| Crystal | Space group | Theory | Result | experimental value |
|---|---|---|---|---|
| Y₃Zn₈In | R3m | DFT (r2SCAN) | ΔH_f -0.31 eV/atom | - |
| C₈H₁₀Cl₂O₂Ru | P-1 | r2SCAN+rVV10 | atomic volume 9.9 Å³/atom | volume 10.18 Å³/atom (150 K, diffraction) |
| manganese hexacyanoosmate(II) (Mn₂Os(CN)₆) | P-31m | hybrid DFT (HSE06) | calculated minimum vertical gap between the valence and conduction bands 4.33 eV; calculated E_gap with SO coupling 4.14 eV | - |
| manganese selenide (MnSe) | Amm2 | DFT (r2SCAN) | atomic volume 23.8 Å³/atom | MnSe (P63mc): volume 24.70 Å³/atom (diffraction) |
| La₂MgO₄ | I4/mmm | DFT (r2SCAN) | ab-plane hole mass 7.0 m0; hole effective mass along the c axis 0.81 m0 | - |
| La₂PdPt₃Sb₄ | P-4m2 | DFT (r2SCAN) | magnitude of the Pd quadrupole coupling constant 37.8 MHz; highest Pd NQR frequency 11.4 MHz | - |
| Ba₂N₂F | C2/c | DFT (r2SCAN) | incompressibility 43 GPa | - |
| YSc₂HfS₆ | R3 | DFT (r2SCAN) | bare plasma frequency ω_pl 1.50 eV; Fermi-surface rms average of v_F 1.93 ×10⁵ m/s; product of resistivity and mean free path 46.9 ×10⁻¹⁶ Ω m²; smallest intraband plasma frequency 1.32 eV; highest plasma frequency ω_p in any direction 1.58 eV; ρλ product along the best axis 40.4 ×10⁻¹⁶ Ω m² | - |